First-principles data

formula, space group, case, functional, remark, result, expt.
IrNiSi4, R-3m, "ε = +1.6% along [0001], all other strain components zero", LAK, -, density of states within about 0.2 eV of the Fermi level 0.183 states/eV per atom, -
ScGe2, Cmcm, -, GAM, doubtful: it relaxed to a cell whose proportions differ from the given one's by over 8%, density of states within about 0.2 eV of the Fermi level 0.431 states/eV per atom, -
C18H12N4, P-1, at 1 gigapascals, rVV10, -, mean electron effective mass 0.98 m_e, -
V2S3, R-3c, -, GGA-PBEsol, -, density of states within about 0.2 eV of the Fermi level 0.500 states/eV per atom, -
Sc4NiPt3Cu4Sn4, P-43m, "(001) plane strained biaxially by +3%, remaining dimensions unchanged", r²SCAN, -, mean distance to the nearest neighbour 2.811 Å; shortest distance from Sc to its first shell of neighbours 2.827 Å; longest distance from Sc to its first shell of neighbours 3.373 Å, -
YPt2Ge2, P4/nmm, at 6 gigapascals, WC, -, computed band gap 0.00 eV, -
C14H20CuF12N2O2, P2/c, at 1.5 GPa, PBEsol+D3, -, largest spin moment on one atom 0.539 μB, -
V2CrIr2CuGa2, P-4m2, -, MACE-MPA-0 (machine-learned potential), -, formation energy -0.30 eV/atom, -
C3H9ClSi, P21/m, +1% biaxial strain in the (100) plane, SG4, -, computed smallest direct gap 5.958 eV, -
ZnCdHg4S2Se4, Cm, +3% biaxial strain in the (100) plane, HSE06, -, computed band gap 0.50 eV, -
WMoO6, -, "two-dimensional crystal, biaxially strained in plane by +2%", LDA, doubtful, electron affinity 7.58 eV, -
Mn2IrZn2PtAl2, P-4m2, -, LDA, -, net magnetic moment 0.87 μB/atom, -
MgLaYAl, P-43m, -, optB88-vdW, -, computed band gap 0.00 eV, -
FrRbMnF5, Pmmm, -, r²SCAN, -, formation energy -3.02 eV/atom, -
Zr2SnS2Se4, P3m1, -, MS-PBEl, -, mean electron effective mass 0.48 m_e, -
Pd5Cu2Sb, I4/mmm, -, PBEsol+SOC, -, density of states within about 0.2 eV of the Fermi level 0.450 states/eV per atom, -
Hf2ZrTiO8, C2/m, +1.5% biaxial strain in the (001) plane, HSE06, -, lattice constant a 9.637 Å; lattice constant b 6.409 Å; lattice constant c 4.689 Å; density 7.155 g/cm³; mean distance to the nearest neighbour 2.018 Å; shortest distance from Ti to its first shell of neighbours 1.981 Å, -
In5BAs4Sb2, P3m1, -, LDA, -, volume 27.3 Å³/atom, -
ZrVCu2Sn4, P4mm, -, PET-OMat-S (machine-learned potential), without LO-TO splitting, highest zone-center phonon frequency 194 cm-1, -
BaCaZr2O6, P4/mmm, in the BaCaTi2O6 lattice, G0W0+BSE, -, refractive index at 589 nm with excitons 2.086, -
PdAg5, Cmmm, -, SG4, -, density of states within about 0.2 eV of the Fermi level 0.270 states/eV per atom, -
Rb2BaIrO4, P-4m2, -, HSE06, -, largest spin moment on one atom 1.738 μB, -
Fe2Pd3Pt2Ni, Amm2, in the Fe2Co3Pt2Ni lattice, r²SCAN, -, density of states within about 0.2 eV of the Fermi level 0.619 states/eV per atom; spin polarisation near the Fermi level -31.62 %; largest spin moment on one atom 3.114 μB, -
Cu3Ni, P63/mmc, -, LDA, doubtful: it includes the strain energy of another functional's geometry, formation energy 0.03 eV/atom, -
HfWZr2Si4, Pmm2, -, HSE06, -, volume 17.2 Å³/atom, -
NiAgCu6, P2/m, at 2.5 gigapascals, HSEsol+SOC, -, computed band gap 0.00 eV, -
Na3TaF8, C2/c, (100) in-plane biaxial strain of +2%, B1WC, -, computed band gap 6.76 eV, -
beta-SrGeP2O8, -, -, r²SCAN, -, volume 12.2 Å³/atom, "SrGeP2O8 (C2/c): volume = 12.17 Å³/atom (293 K, diffraction)"
C10H18Br2N4S2Sn, P-1, +1.2% uniaxial strain along [010], rVV10, "doubtful: the cells may differ in a second way, such as a distortion that only some of them made, so their differences needn't come from the stated change", volume 11.3 Å³/atom, "unstrained C10H18Br2N4S2Sn (P-1): volume = 11.75 Å³/atom (293 K, diffraction)"
Co2Ag3Cu3, Amm2, -, MACE-MPA-0 (machine-learned potential), -, bulk modulus 115 GPa, -
NbMoC2, P-6, -, HSE06, "doubtful: the average over energy may be far from the value at the Fermi level itself, and can even change the other way", density of states within about 0.4 eV of the Fermi level 0.463 states/eV per atom, -
Mn4Co2SiGe, P-4m2, -, LDA, doubtful: it includes the strain energy of another functional's geometry, formation energy -0.25 eV/atom, -